DFT results

PBEsol predicts that barium disilicide [P6/mmm] has a K$_0$ of 56 GPa. In the lab, BaSi2 (Pnma) shows a bulk modulus of 27.9 GPa.
MACE-MPA-0 (machine-learned potential) predicts that TaWCo$_6$ [P-6m2] has a K$_0$ of 244 GPa.
PBE gives SnSiO$_4$ [C2] a K$_0$ of 27 GPa.
MACE-MPA-0 (machine-learned potential) predicts that Al$_4$P$_3$Sb [Amm2] has a K$_0$ of 84 GPa.
MACE-MPA-0 (machine-learned potential) gives Sn3SiO8 [Immm] a K$_0$ of 188 GPa.
PET-MAD-S 1.6 (machine-learned potential) gives MgPd [Pm-3m] (on the lattice of MgAu) a K$_0$ of 55 GPa.
PET-OMat-S (machine-learned potential) predicts that In$_2$CN [R-3m] has a K$_0$ of 136 GPa.
SevenNet-l3i5 (machine-learned potential) gives YSi$_2$NbO$_8$ [I-4] a K$_0$ of 209 GPa.
Stillinger-Weber (force field) predicts that Cd$_3$HgSe$_3$Te [P3m1] has a K$_0$ of 49 GPa.
SevenNet-l3i5 (machine-learned potential) gives InGaAlAs3 [P3m1] a K$_0$ of 57 GPa.
PBEsol gives Ag5CdSn2 [Pmm2] a K$_0$ of 90 GPa.
PBE gives CdZn3O4 [Amm2] a K$_0$ of 109 GPa.
MACE-MPA-0 (machine-learned potential) gives Ba3CaSb2O [P4/mmm] a K$_0$ of 27 GPa.
LDA gives SnPb3Te4 [Pm-3m] a K$_0$ of 49 GPa.
PET-OMat-S (machine-learned potential) gives K$_2$Hg$_3$Si$_2$S$_8$ [C2] a K$_0$ of 17 GPa.
PBEsol predicts that face-centered cubic silver has a K$_0$ of 119 GPa. Experimentally, it has a bulk modulus of 101 GPa (fcc, 298 K).
PBE predicts that rhodium [Fm-3m] has a K$_0$ of 253 GPa. In experiments on Rh (Fm-3m), the bulk modulus is 270.4 GPa (measurement temperature between 1 and 300 K).
PBEsol predicts that RhCoAl$_2$ [C2/m] (remark: not the ground state) has a K$_0$ of 169 GPa.
PET-OMat-S (machine-learned potential) gives MoGeSi [I4mm] a K$_0$ of 175 GPa.
PBE gives CdZrN$_2$ [R-3m] a K$_0$ of 168 GPa.
PBEsol predicts that silicon carbide [I2$_1$2$_1$2$_1$] has a K$_0$ of 192 GPa. In experiments on SiC (β, F-43m), the bulk modulus is 220 GPa.
PET-OMat-S (machine-learned potential) predicts that RuMoN$_2$ [P3m1] has a K$_0$ of 245 GPa.
PET-MAD-S 1.6 (machine-learned potential) gives SiGe$_7$ [P-43m] a K$_0$ of 65 GPa.
PBEsol gives LiWO$_3$ [R-3c] a K$_0$ of 151 GPa.
Stillinger-Weber (force field) predicts that wurtzite cadmium telluride [P6$_3$mc] has a K$_0$ of 43 GPa. As measured, CdTe (F-43m) has a bulk modulus of 43.7 GPa.
PET-OMat-S (machine-learned potential) predicts that WMoCo$_2$ [Cmmm] has a K$_0$ of 254 GPa.
PBE predicts that hexagonal sodium bismuthide [P6$_3$/mmc] has a K$_0$ of 18 GPa.
GFN1-xTB (tight binding) predicts that rock-salt vanadium nitride (remark: doubtful: the cell's symmetry or starting geometry may have kept it from a lower structure) has a K$_0$ of 160 GPa. Measurements on VN (B1, Fm-3m) find a bulk modulus of 268 GPa (film on MgO substrate, may not reflect bulk value).
PET-OMAD-S (machine-learned potential) gives LiMg$_2$Pt [Fm-3m] a K$_0$ of 72 GPa.
PBE gives PtZn2 [Fm-3m] a K$_0$ of 104 GPa.
PET-OMat-S (machine-learned potential) predicts that ZrV3N4 [Cmmm] (remark: not the ground state) has a K$_0$ of 266 GPa.
PET-OMat-S (machine-learned potential) predicts that FeCoB2 [I-4m2] has a K$_0$ of 268 GPa.